Simulation summary

Ni₃Sn intermetallic in I4/mmm, no. 139, (110) biaxial strain, ε = -2%
functional: r²SCAN
lattice constant a: 3.781 Å
c: 6.919 Å
theoretical density: 9.909 g/cm^3
average nearest-neighbor distance ⟨d_NN⟩: 2.562 Å
shortest center-to-vertex distance in the Sn coordination polyhedron: 2.562 Å
maximum first-shell Sn–neighbour separation r_max: 2.731 Å

BeZn3S4 in P-43m
functional: r²SCAN
lattice constant a: 5.259 Å
theoretical density: 3.806 g/cm^3
average nearest-neighbor distance ⟨d_NN⟩: 2.213 Å
minimum Zn–neighbor distance d_min: 2.324 Å

Cs₃ReO₄ (cesium rhenium oxide) in I4̄2m, no. 121
functional: r²SCAN
lattice constant a: 6.767 Å
c: 8.397 Å
theoretical density: 5.605 g/cm^3
average nearest-neighbor distance ⟨d_NN⟩: 2.264 Å

ZrTe₂ (zirconium telluride) in R3̄m, no. 166
functional: r2SCAN+D3(BJ)
lattice constant a: 3.984 Å
c: 41.09 Å
theoretical density: 6.109 g/cm^3
average nearest-neighbor distance ⟨d_NN⟩: 2.902 Å
experimental value: ZrTe2 (P-3m1): density = 6.38 g/cm³

AuZn5 in P-62m, -1% biaxial strain in the (0001) plane
functional: r²SCAN
lattice constant a: 4.739 Å
c: 4.427 Å
theoretical density: 10.11 g/cm^3
average nearest-neighbor distance ⟨d_NN⟩: 2.710 Å
shortest center-to-vertex distance in the Zn coordination polyhedron: 2.703 Å
maximum first-shell Zn–neighbour separation r_max: 2.804 Å

β-Cu2HgI4 in I-42m, -3% uniaxial strain along [001]
functional: HSE
lattice constant a: 6.240 Å
c: 12.24 Å
theoretical density: 5.822 g/cm^3
average nearest-neighbor distance ⟨d_NN⟩: 2.671 Å
shortest center-to-vertex distance in the I coordination polyhedron: 2.645 Å
maximum first-shell I–neighbour separation r_max: 2.826 Å
experimental value: unstrained Cu2HgI4 (tetragonal (red), I-42m): density = 6.116 g/cm³; unstrained Cu2HgI4 (β (low-temperature, tetragonal), I-42m): a = 6.09 Å (X-ray diffraction)

InGaPSb in Pmm2, +3% biaxial strain in the (100) plane
functional: r²SCAN
lattice constant a: 4.140 Å
cell length b: 4.394 Å
c: 6.239 Å
theoretical density: 4.934 g/cm^3
average nearest-neighbor distance ⟨d_NN⟩: 2.564 Å
shortest center-to-vertex distance in the Ga coordination polyhedron: 2.466 Å

C₄F₁₂P₂ in P1̄, no. 2, at 1 GPa
functional: r2SCAN+D3(BJ)
lattice constant a: 4.902 Å
cell length b: 6.534 Å
c: 7.825 Å
theoretical density: 2.514 g/cm^3
average nearest-neighbor distance ⟨d_NN⟩: 1.401 Å
shortest center-to-vertex distance in the P coordination polyhedron: 1.902 Å
experimental value: C4F12P2 (P-1): a = 5.297, b = 6.816, c = 8.028 Å (173 K, X-ray structure determination, on the paper's own axes)